DFT results

orthorhombic Al2GaN3 in Immm, #71, +1.6% axial strain along [100] at fixed cross-section
functional: HSE06@PBE
calculated min. direct gap: 4.046 eV
observed: Al2GaN3 (alloy, P63mc): band gap = 4.87 eV (film, optical transmittance and reflectance)